Simulation summary

HgGaCl4 (space group P-1) (under an applied pressure of 4 GPa) was studied in r²SCAN+D3(BJ), where its cell volume per atom equals 23 A^3/atom.

Within r2SCAN, Ag2FeGeSe4 (space group Pmn2_1) (remark: not the ground state) is found to have a max. atomic spin moment ms of 3.399 μB.

Within TM, Hg2SSe (space group I41/amd) is found to have a mean density of states in a window of roughly ±0.2 eV centred on EF of 0.476 states/eV per atom.

Within PBEsol, FeAl (space group Pm-3m) is found to have a mean density of states in a window of roughly ±0.2 eV centred on EF of 1.105 states/eV per atom, an average Fermi velocity of 3.157 10⁵ m/s, an electron spin polarization in an energy window around EF of -72.44 % and a max. atomic spin moment ms of 0.707 μB. In the lab, it shows an ordered moment of 0 μB (for Fe).

Within HSE06, TaCoNiPt (space group F-43m) (remark: doubtful: the cell is unstable against strain in DFT) is found to have a c11 of 173.5 GPa, a c12 of 307.8 GPa and a c44 of 125.0 GPa.

Within r²SCAN+D3(BJ), Sr3Bi2Se6 (space group R-3m) (+2.4% strain applied along the [1-100] axis) is found to have a me* of 0.30 m₀.

Within r2SCAN, FeGaO3 (space group P6_3/mmc) (↑↑↓↓ spin order) is found to have a max. atomic spin moment ms of 4.169 μB and an energy relative to the FM-initialized state of -0.742 meV per Fe atom. Measurements on FeGaO3 (Pc2_1n, Pna21) find an ordered moment of 4.5 μB (for Fe, Fe2 site).

EuPd2Si2 (space group P4/nmm) was studied in PBEsol, where its mass per unit volume equals 8.050 g/cc, its average nearest-neighbor distance ⟨dNN⟩ equals 2.586 angstrom, its unit cell dimension a equals 4.201 angstrom, its lattice parameter c equals 9.840 angstrom and its avg. NN distance at the Eu site (18 neighbors) equals 3.276 angstrom.

Cs2Rb2Hg2PAs (space group Pm) was studied in PBEsol, where its heat of formation equals -0.2 eV per atom.

Within PBEsol, MgSn2As2 (space group Cmc2_1) (uniaxially strained by +2% along [100], zero transverse strain) is found to have a uniaxial stress (tension positive) of 1.678 GPa.

Within PBEsol, TaMoCo3Al3 (space group Pmm2) is found to have a net spin moment of 0.2 μB per atom.

LaRhP (space group I41md) was studied in vdW-DF3-opt2, where its cell volume per atom equals 20 A^3/atom.

Within PET-OMat-S (machine-learned potential), AuCuIn2Bi4 (space group P3m1) (+1% (0001) biaxial strain) is found to have a cell volume per atom of 29 A^3/atom.

Within WC, V2TaC2 (space group C2/c) (same cell size and shape as Zr2TaC2) is found to have a net spin moment of 0.2 μB per atom.

Within optB88-vdW, α-NiMoO4 (space group C2/m) is found to have a max. atomic spin moment ms of 1.540 μB. In experiments on it, the ordered moment is 1.45 μB (for Ni, 1.5 K, neutron powder diffraction).

Within r2SCAN, In2TiN3 (space group Cmmm) is found to have a mass per unit volume of 7.490 g/cc, an average nearest-neighbor distance ⟨dNN⟩ of 2.177 angstrom, a unit cell dimension a of 4.473 angstrom, a lattice parameter b of 13.89 angstrom, a lattice parameter c of 4.559 angstrom and an avg. NN distance at the In site (6 neighbors) of 2.284 angstrom.

Ti2CrPt9 (space group P4/mmm) (-2% (110) biaxial strain) was studied in PBEsol, where its εzz (z normal to the (110) plane) equals 1.861 %.

Within PBEsol, Cd4La3CePd8 (space group R-3m) is found to have a mean density of states in a window of roughly ±0.4 eV centred on EF of 1.280 states/eV per atom.

Within r²SCAN+D3(BJ), XeF3 (space group P2_1/c) is found to have a unit cell dimension a of 6.409 angstrom, a lattice parameter b of 7.328 angstrom, a lattice parameter c of 6.248 angstrom, a mass per unit volume of 4.267 g/cc, an average nearest-neighbor distance ⟨dNN⟩ of 1.982 angstrom and a β angle of the conventional unit cell of 92.81 °.

Within PBEsol, Zr6CuAuAl4 (space group I4/mmm) is found to have a computed VBM–CBM gap of 0.0 eV.

Ca2ZrPbO6 (space group P2_1/c) was studied in r2SCAN, where its lowest photon energy hν with α ≥ 10 μm⁻¹ equals 3.436 eV, its 589 nm reflectivity equals 14.78 %, its refractive index at a wavelength of 589 nm equals 2.249, its extinction coefficient k at 589 nm equals 0.000, its refractive index at a wavelength of 193 nm equals 2.464 and its extinction coefficient k at 193 nm equals 1.237.

AuNiP (space group P4/nmm) (on the lattice of RhNiP) was studied in HSE06, where its mean density of states in a window of roughly ±0.2 eV centred on EF equals 0.404 states/eV per atom.

Within PBEsol+DMFT, FeNiMn2O6 (space group R3) (remark: not the ground state) is found to have a max. long-lived d moment (PM state) of 3.760 μB and a maximum instantaneous local moment of a d shell of 3.794 μB.

Within LDA (VWN), LiZrCoSi (space group F-43m) (remark: doubtful) is found to have a me* of 2.37 m₀.